We ran HSE06 on CuPt-ordered GaP₀.₅As₀.₅ (+2.4% [0001] uniaxial strain, lateral dimensions fixed) and found that its calculated VBM–CBM gap is 1.38 eV. Measurements on unstrained GaP0.5As0.5 (alloy, F-43m) find a band gap of 2.0 eV (300 K). When cuprite Cu₂O is calculated with HSE03, the calculated VBM–CBM gap is 1.84 eV. Measurements on it find a band gap of 2.2 eV (direct).